When In substituting for Zn in zinc-blende ZnSe (space group F-43m) (1 in 16) is calculated with DFT-LDA (remark: doubtful: it includes the strain energy of another functional's geometry), the substitution energy is 1.58 eV. When a (010)-oriented LiTaO3 surface (space group #63) (t_film = 3.8 Å) is calculated with MACE-MPA-0 (machine-learned potential), the surface energy is 2.81 J/m². We ran PBE+D3 on a (100)-oriented Mg2SnO4 surface (space group #55) (t_film = 5.2 Å) (remark: doubtful: it includes the strain energy of another functional's geometry) and found that its surface energy is 1.75 J/m². We ran r2SCAN+D3(BJ) on Hf2SnS6 (space group #12) and found that its mean electron mass is 0.60 electron masses. We ran rVV10 on 1T-HfS2 and found that its hole mass (harmonic mean over directions) is 0.704 m_e. We ran r2SCAN meta-GGA on a (100)-oriented LuZrAu4 surface (space group #12) (t_film = 4.4 Å) (remark: doubtful: it includes the strain energy of another functional's geometry) and found that its surface energy is 1.38 J/m². We ran GGA-PBE on a (001)-oriented pyrite-type OsSe2 surface (t_film = 8.9 Å) (remark: doubtful: it includes the strain energy of another functional's geometry) and found that its surface energy is 1.14 J/m². When CuCl (F-43m) is measured, the formation enthalpy is -137.2 kJ/mol, or -0.711 eV/atom. We ran GGA-PBEsol on wurtzite CuCl (space group P63mc) (remark: doubtful: it includes the strain energy of another functional's geometry) and found that its energy of formation is -0.40 eV per atom. When AlN (P63mc) is measured, the ionisation energy is 9.5 eV (air-exposed epitaxial film, unchanged after sputter and anneal, synchrotron ARUPS). We ran GGA-PBEsol on the (110) surface of AlN (space group F-43m) (4.6 Å film) and found that its ionization potential is 5.24 eV. When As substituting for Sb in Ga2Al2P3Sb (space group #160) (1 out of 4) is calculated with GGA-PBE (remark: doubtful: it includes the strain energy of another functional's geometry), the substitution energy is -0.96 eV. When a sheet of SnCuO2 (space group #99) (N = 4 layers) is calculated with r2SCAN+SOC, the work function is 5.24 eV. When a (010)-oriented Ta2O5 surface (space group #65) (t_film = 19.7 Å) is calculated with SevenNet-0+D3(BJ) (machine-learned potential), the surface energy is 0.85 J/m². When a neutral Zr-site vacancy (site 1 of 2) in Zr3TiN2 (space group #38) (24-site supercell) is calculated with r2SCAN meta-GGA, the density of states within about 0.4 eV of the Fermi level is 0.573 states/eV per atom. We ran GGA-PBE on a (001)-oriented B20 RuSi surface (t_film = 16.6 Å) and found that its surface energy is 2.10 J/m². We ran GGA-PBE on a (10-10)-oriented La2Pd4CdPb surface (space group #164) (t_film = 12.1 Å) and found that its density of states within about 0.2 eV of the Fermi level is 0.598 states/eV per atom. When Au substituting for Pt in CoPtNiAl3 (space group #12) (1 out of 4) is calculated with GGA-PBE, the lattice constant a is 8.248 Å, the lattice constant b is 6.176 Å, the lattice constant c is 6.511 Å, the mean distance from the doped site to its 14 nearest neighbours is 2.781 Å and the change in volume per atom is 1.022 %. When Zn2PI (space group R3m) is calculated with GLLB-SC, the calculated smallest direct gap is 1.810 eV. When the (010) surface of W2MoCrN4 (space group Cm) (4.2 Å film) is calculated with r2SCAN meta-GGA (remark: doubtful), the work function is 4.41 eV. When Ca3CO (space group Pm-3m) is calculated with GGA-PBE, the longitudinal speed of sound in a polycrystal is 7.051 km/s, the transverse speed of sound in a polycrystal is 4.381 km/s and the elastic Debye temperature is 542.9 K. When a sheet of ZrSSe (space group #156) (N = 3 layers) is calculated with HSE06@PBE (remark: doubtful), the ionization potential is 6.21 eV. Experimentally, Ni3Fe (Pm-3m) has a = 3.55 Å (cP4). When L12 Ni3Fe (space group #221) is calculated with GGA-PBEsol, the lattice constant a is 3.488 Å. When As substituting for S (site 5 of 6) in WTiMoS6 (space group #156) (x_As = 16.7%) is calculated with GFN1-xTB (tight binding), the density of states within about 0.4 eV of the Fermi level is 0.751 states/eV per atom. When a (110)-oriented NiAg2Al3 surface (space group #123) (t_film = 8.4 Å) is calculated with DFT-LDA (remark: doubtful: it includes the strain energy of another functional's geometry), the surface energy is 1.47 J/m². We ran BLYP on the (0001) surface of Rh3Al (space group P63/mmc) (4.3 Å film) and found that its work function is 4.50 eV. Experiment gives bulk Cs2O (R-3m) a smallest direct gap of 2.2 eV (powder, 4.2 K, optical absorption). When a (11-20)-oriented anti-CdCl2-type Cs2O surface (t_film = 10.3 Å) is calculated with GGA-PBEsol, the calculated smallest direct gap is 0.902 eV. When PdPtGe2 (space group #31) is calculated with LDA (VWN) (remark: doubtful: it includes the strain energy of another functional's geometry), the energy of mixing from PtGe and PdGe in the Pnma structure is -12.84 meV/atom. We ran rSCAN on a (010) slab of lautite (CuAsS) (t_film = 5.6 Å) and found that its ionization potential is 5.13 eV. We ran DFT-LDA on the (010) surface of Ga2AlAs2Sb (space group Cm) (6.3 Å film) and found that its ionization potential is 5.10 eV. When a (010)-oriented Ti5Nb surface (space group #8) (t_film = 4.3 Å) is calculated with r2SCAN meta-GGA, the surface energy is 2.05 J/m². When Ga substituting for Al (site 1 of 2) in In5Al2P7 (space group #8) (1 out of 6) is calculated with r2SCAN+D4 (remark: doubtful: it includes the strain energy of another functional's geometry), the substitution energy is 0.49 eV. Experiment gives ZrO2 (P21/c) a = 5.145, b = 5.208 Å (monoclinic (baddeleyite), on the paper's own axes) and a density of 5.68 g/cm³ (α, monoclinic, 293 K). When m-ZrO2 is calculated with GGA-PBE, the lattice constant a is 5.193 Å, the lattice constant b is 5.248 Å, the lattice constant c is 5.381 Å, the density is 5.662 g/cm³, the mean distance to the nearest neighbour is 2.096 Å and the β of the conventional cell is 99.65 °. We ran HSEsol on a sheet of WSSe (space group P-3m1) (2 layers) and found that its ionization potential is 4.95 eV.